Calculated properties

Calculations on Hf2Nb2CN (space group Cmmm) with PBEsol yield an average DOS within approximately ±0.2 eV of the Fermi level of 0.468 states/eV per atom, a direction-averaged Drude plasma frequency of 4.178 eV and a ρ × λ (directional average) of 13.83 10⁻¹⁶ Ω m².

With r2SCAN+D3(BJ), we obtain for Ag2Cu (space group I4/mmm) an average DOS within approximately ±0.2 eV of the Fermi level of 0.271 states/eV per atom and a Fermi velocity averaged over the Fermi surface of 11.06 10⁵ m/s.

With OFR2, we obtain for WCrB2 (space group Amm2) an average DOS within approximately ±0.2 eV of the Fermi level of 0.539 states/eV per atom and a Fermi velocity averaged over the Fermi surface of 4.293 10⁵ m/s.

With r2SCAN, we obtain for GaAl3N3As (space group R3m) an average DOS within approximately ±0.2 eV of the Fermi level of 0.148 states/eV per atom.

Calculations on MoAu2 (space group Fd-3m) with r2SCAN yield an average DOS within approximately ±0.2 eV of the Fermi level of 1.066 states/eV per atom and a direction-averaged Drude plasma frequency of 4.283 eV.

Calculations on InAlO3 (space group Pm-3m) with WC yield an average DOS within approximately ±0.2 eV of the Fermi level of 0.281 states/eV per atom.

With HSE06, we obtain for L12 Mn3Ge (space group Pm-3m) (-1.2% uniaxial strain along [001]) an average DOS within approximately ±0.2 eV of the Fermi level of 0.579 states/eV per atom, a spin polarization near the Fermi level of -54.42 % and a largest on-site spin moment of 4.329 μ_B. As measured, unstrained Mn3Ge (Pm-3m) has an ordered moment of 0.87 μB (powder, for Mn, saturation magnetisation per Mn).

With HSEsol, we obtain for HfRuRhGa (space group F-43m) ((001) biaxial strain, ε = +4.5%) an average DOS within approximately ±0.2 eV of the Fermi level of 0.074 states/eV per atom, an energy relative to the unstrained structure of 74.56 meV per atom and an average in-plane stress (σxx + σyy)/2 (tensile > 0) of 17.20 GPa.

With HSE06, we obtain for Au2In2BiSb (space group R3m) an average DOS within approximately ±0.2 eV of the Fermi level of 0.345 states/eV per atom.

Calculations on Ni2AuGa (space group P4/mmm) ((001) biaxial strain, ε = -1.2%) with r2SCAN+rVV10 yield an average DOS within approximately ±0.2 eV of the Fermi level of 0.467 states/eV per atom, a Fermi velocity averaged over the Fermi surface of 2.071 10⁵ m/s, an energy relative to the unstrained structure of 2.360 meV per atom and an average in-plane stress (σxx + σyy)/2 (tensile > 0) of -2.411 GPa.

Calculations on LaCuGaAl2 (space group Imm2) (cell parameters taken from LaPdGaAl2) with PBEsol yield an average DOS within approximately ±0.2 eV of the Fermi level of 0.296 states/eV per atom, a direction-averaged Drude plasma frequency of 4.276 eV and a ρ × λ (directional average) of 19.78 10⁻¹⁶ Ω m².

With optB86b-vdW, we obtain for Mg4PtZnGe2 (space group P-6m2) an average DOS within approximately ±0.2 eV of the Fermi level of 0.397 states/eV per atom.

Calculations on SnHgSe2 (space group Pmmn) with rVV10 yield an average DOS within approximately ±0.2 eV of the Fermi level of 0.085 states/eV per atom.

Calculations on LaCuSb (space group P-6m2) with revTPSS yield an average DOS within approximately ±0.2 eV of the Fermi level of 0.794 states/eV per atom and a Fermi velocity averaged over the Fermi surface of 3.171 10⁵ m/s.

Calculations on Cd2InN (space group R-3m) with OFR2 yield an average DOS within approximately ±0.2 eV of the Fermi level of 0.419 states/eV per atom and a Fermi velocity averaged over the Fermi surface of 5.057 10⁵ m/s.

With r2SCAN, we obtain for β-NbH an average DOS within approximately ±0.2 eV of the Fermi level of 0.257 states/eV per atom, a Fermi velocity averaged over the Fermi surface of 6.548 10⁵ m/s, a direction-averaged Drude plasma frequency of 5.755 eV and a ρ × λ (directional average) of 11.32 10⁻¹⁶ Ω m².

Calculations on MoCu2Ni (space group P4/mmm) with BLYP yield an average DOS within approximately ±0.2 eV of the Fermi level of 1.498 states/eV per atom and a Fermi velocity averaged over the Fermi surface of 2.460 10⁵ m/s.

Calculations on BaZn (space group P4/mmm) (cell parameters taken from BaMg) with AM05 yield an average DOS within approximately ±0.2 eV of the Fermi level of 0.841 states/eV per atom and a Fermi velocity averaged over the Fermi surface of 5.450 10⁵ m/s.

With PBEsol, we obtain for Hf2TaNbGe2 (space group Immm) an average DOS within approximately ±0.2 eV of the Fermi level of 0.451 states/eV per atom, a Hill-averaged shear modulus GH of 66.62 GPa, an isotropic Young's modulus in the Voigt–Reuss–Hill (VRH) scheme of 176.0 GPa, an isotropic Poisson ratio (VRH) of 0.321, a polycrystalline longitudinal sound velocity of 4.581 km/s and a polycrystalline transverse sound velocity of 2.353 km/s.

With LDA, we obtain for SnGe5Si2 (space group Cmm2) (+4.5% (001) biaxial strain, out-of-plane dimension fixed) an average DOS within approximately ±0.2 eV of the Fermi level of 0.052 states/eV per atom, an energy relative to the unstrained structure of 43.42 meV per atom and an average in-plane stress (σxx + σyy)/2 (tensile > 0) of 6.003 GPa.

Calculations on AuGa7 (space group Fm-3m) with LDA yield an average DOS within approximately ±0.2 eV of the Fermi level of 0.324 states/eV per atom.

With MVS, we obtain for Ga3P2Bi (space group P3m1) (cell parameters taken from Ga3P2Sb) an average DOS within approximately ±0.2 eV of the Fermi level of 0.038 states/eV per atom.

Calculations on Au2Cu3 (space group I4/mmm) (P = 12 GPa) with LAK yield an average DOS within approximately ±0.2 eV of the Fermi level of 0.259 states/eV per atom.

Calculations on MoSeTe (space group P-3m1) with HSEsol yield an average DOS within approximately ±0.2 eV of the Fermi level of 0.313 states/eV per atom.

With SG4, we obtain for Nb4VMo (space group P-3m1) an average DOS within approximately ±0.2 eV of the Fermi level of 1.304 states/eV per atom.

With AM05, we obtain for ZnCu2 (space group Fd-3m) an average DOS within approximately ±0.2 eV of the Fermi level of 0.381 states/eV per atom.

With TM, we obtain for Ir2CuAl (space group P4mm) (cell parameters taken from Ag2CuAl) (remark: doubtful: the cell isn't fully relaxed) an average DOS within approximately ±0.2 eV of the Fermi level of 0.896 states/eV per atom and a Fermi velocity averaged over the Fermi surface of 3.015 10⁵ m/s.

Calculations on B19 WIr (space group Pmma) (+1.6% biaxial strain in the (001) plane, other dimensions held) with r2SCAN+SOC yield an average DOS within approximately ±0.2 eV of the Fermi level of 0.607 states/eV per atom, a Fermi velocity averaged over the Fermi surface of 5.253 10⁵ m/s, an energy relative to the unstrained structure of 20.07 meV per atom and an average in-plane stress (σxx + σyy)/2 (tensile > 0) of 13.01 GPa.

With r2SCAN+D3(BJ), we obtain for YbOCl (space group R-3m) (P = 4 GPa) an average DOS within approximately ±0.2 eV of the Fermi level of 3.142 states/eV per atom.

Calculations on VIrGa (space group P-62m) with BEEF-vdW yield an average DOS within approximately ±0.2 eV of the Fermi level of 0.568 states/eV per atom.

With HISS, we obtain for In2AgZn (space group P4mm) an average DOS within approximately ±0.2 eV of the Fermi level of 0.299 states/eV per atom.

With r2SCAN, we obtain for InMnVBr6 (space group P312) an average DOS within approximately ±0.2 eV of the Fermi level of 0.394 states/eV per atom, a spin polarization near the Fermi level of 84.45 % and a largest on-site spin moment of 4.540 μ_B.